Computed values

Crystal  Space group  Method  Volume [Å³ per atom]  experiment
ZrTe  #225  DFT-PBEsol  24  ZrTe (P-6m2): volume = 23.63 Å³/atom (diffraction)
Pd₃Rh  #221  DFT (r2SCAN)  15  -